Simulation summary

r2SCAN+rVV10 predicts that NaLi₂Co₄Ga₅ (space group P4/nmm) has a volume of 15.4 A^3/atom. r²SCAN gives Li₁₁Mg₂Ga₅Al₆O₂₄ (space group C2/m) a volume of 8.4 A^3/atom. r²SCAN gives Pb3V2O8 (space group R-3m) a volume of 14.5 A^3/atom. In the lab, Pb3V2O8 (R-3m) shows a volume of 16.27 Å³/atom (diffraction). r²SCAN gives Ba₂Zr₁₀Sb₂N₅ (space group I-4m2) a volume of 20.4 A^3/atom. r²SCAN gives Hf₂TaO₅N (space group P2₁/c) a volume of 11.3 A^3/atom. r²SCAN gives BiAs₃O₆ (space group Pc) a volume of 16.2 A^3/atom. r²SCAN predicts that Pt₂Ti₃Mo₂N₄ (space group P-3m1) has a volume of 11.3 A^3/atom. r2SCAN+rVV10 predicts that NiMnF8 (space group Imm2) has a volume of 10.7 A^3/atom.